Computed values

SnAs$_2$ in Pbam; HSE06 hybrid DFT; calculated least direct gap: 0.89 eV
BeWO$_4$ (beryllium tungstate) in F$\bar{4}$3m; r2SCAN meta-GGA; calculated least direct gap: 5.49 eV
InNbO$_3$ in R$\bar{3}$; r²SCANh; calculated least direct gap: 2.11 eV; calculated band gap with spin-orbit coupling: 1.65 eV; density: 4.78 g/cm³; energy above competing phases: 65 meV/atom
LiCaCuSn2Te4 in R3m; HSE06 hybrid DFT; calculated least direct gap: 1.20 eV; density: 5.51 g/cm³
FeOsSi4 in Cmce; HSE06 hybrid DFT; calculated least direct gap: 1.30 eV
ordered TlIn$_{0.5}$Ga$_{0.5}$Te$_2$ in P4$_2$/mcm; HSE06 hybrid DFT; calculated least direct gap: 0.97 eV [experiment: TlIn0.5Ga0.5Te2 (alloy, I4/mcm): band gap 0.85 eV (thermal gap from resistivity and Hall carrier density)]
Cs$_6$K$_4$Pd$_3$Pt$_2$C$_{10}$ in P1; HSE06 hybrid DFT; calculated least direct gap: 2.24 eV; calculated band gap with spin-orbit coupling: 2.07 eV
Li2LuYFe2H12 in P3m1; HSE06 hybrid DFT; calculated least direct gap: 3.50 eV
SnTaO$_3$N in Amm2; HSE06 hybrid DFT; calculated least direct gap: 2.62 eV
CaPbCu2SnTe4 in P1; HSE06 hybrid DFT; calculated least direct gap: 0.45 eV
In2ThF6 in P-62m; HSE06 hybrid DFT; calculated least direct gap: 3.00 eV
YPS in Pnma; HSE06 hybrid DFT; calculated least direct gap: 0.88 eV; density: 4.26 g/cm³; energy above competing phases: -37 meV/atom